Calculated properties

Compound, Symmetry, Case, Theory, Remark, Result, lab value
2H-SiC, P63mc, -, GFN1-xTB (tight binding), -, volume 11.3 Å³/atom, volume = 10.34 Å³/atom (diffraction)
Ge2SiC, P3m1, -1.5% biaxial strain in the (0001) plane, DFT (LDA), doubtful, density of states within about 0.2 eV of the Fermi level 0.196 states/eV per atom, -
NbLi2SbO6, R3, -, DFT-PBE, -, volume 10.7 Å³/atom, -
SnCdMg2S4, Pmm2, -, rev-vdW-DF2, -, density 3.418 g/cm³; mean distance to the nearest neighbour 2.538 Å; lattice constant a 7.009 Å; lattice constant b 7.028 Å; lattice constant c 4.023 Å; mean distance from the S site to its 4 nearest neighbours 2.599 Å, -
InScYN3, P3m1, -, DFT (LDA), doubtful: it includes the strain energy of another functional's geometry, energy of formation -1.44 eV/atom, -
GeSi7, P-43m, -, GFN1-xTB (tight binding), without LO-TO splitting, top optical phonon 439 cm-1, -
Ba2ZrPbO6, Fm-3m, -0.75% biaxial strain in the (111) plane, PET-OMat-S (machine-learned potential), -, volume 15.6 Å³/atom, -
Al2MgO4, R3m, "(0001) biaxial strain, ε = -1%", LAK, -, "hole mass (harmonic mean over directions) 1.749 m_e; energy relative to the unstrained cell 3.077 meV/atom; mean in-plane stress, positive in tension -4.890 GPa", -
Cd2InPO2, I4/mmm, -, MACE-MPA-0 (machine-learned potential), -, energy of formation -0.55 eV/atom, -
Cs3BrI2, C2/m, -, DFT-PBEsol, -, bulk modulus 14 GPa, -
TiNb3N2, Imm2, -, DFT-r2SCAN, -, density 7.359 g/cm³; mean distance to the nearest neighbour 2.095 Å; lattice constant a 4.223 Å; lattice constant b 4.432 Å; lattice constant c 8.551 Å; mean distance from the Nb site to its 3 nearest neighbours 2.163 Å, -
GeSi2, Cm, under an applied pressure of 6 GPa, DFT-HSE06, -, computed band gap 0.88 eV, -
monoclinic Gd2O3, -, "(001) biaxial strain, ε = -2.4%", DFT-PBEsol, -, "largest spin moment on one atom 6.780 μB; energy relative to the unstrained cell 15.31 meV/atom; mean in-plane stress, positive in tension -7.116 GPa", -
HfSiC2, P63mc, "(0001) biaxial strain, ε = +1.6%", SevenNet-0 (machine-learned potential), -, "energy relative to the unstrained cell 5.457 meV/atom; mean in-plane stress, positive in tension 4.150 GPa", -
CoPtFe, P3m1, -, DFT-PBE, -, density 13.02 g/cm³; mean distance to the nearest neighbour 2.509 Å; lattice constant a 2.703 Å; lattice constant c 6.246 Å; mean distance from the Co site to its 12 nearest neighbours 2.634 Å, -
CdHg2Te3, C222, -, Stillinger-Weber (force field), -, lowest optical phonon at the zone centre (negative if imaginary) 47.50 cm⁻¹, -
VTiC, R3m, -, MACE-MPA-0 (machine-learned potential), -, volume 12.0 Å³/atom, -
TlRbPb2I6, P4/mmm, -, DFT-r2SCAN, doubtful: it includes the strain energy of another functional's geometry, energy of formation -0.99 eV/atom, -
CdMg4O5, Immm, -, DFT-PBE, doubtful: the cell isn't fully relaxed, volume 10.7 Å³/atom, -
Ti2MoZrO8, C222, -, DFT-PBE, -, density of states within about 0.4 eV of the Fermi level 0.366 states/eV per atom; spin polarisation near the Fermi level 73.46 %, -
NiAs-type CrTe, P63/mmc, "(11-20) biaxial strain, ε = -2.4%", DFT-PBEsol, -, strain normal to the (11-20) plane 1.330 %, -
Ga2AlN3, R3, +2.4% biaxial strain in the (0001) plane, DFT-PBE, -, lattice constant a 5.653 Å; lattice constant c 15.36 Å; density 4.887 g/cm³; mean distance to the nearest neighbour 1.949 Å; shortest distance from Ga to its first shell of neighbours 1.969 Å; longest distance from Ga to its first shell of neighbours 2.016 Å, -
Re3B, Cmcm, under an applied pressure of 6 GPa, DFT-PBE, -, longest distance from Re to its first shell of neighbours 2.237 Å; change in volume -1.571 %, -
ZnHgCd2S4, P3m1, -, Stillinger-Weber (force field), -, elastic constant C44 31.18 GPa; Poisson's ratio (Hill average) 0.291; longitudinal speed of sound in a polycrystal 4.706 km/s; transverse speed of sound in a polycrystal 2.554 km/s; elastic Debye temperature 296.2 K, -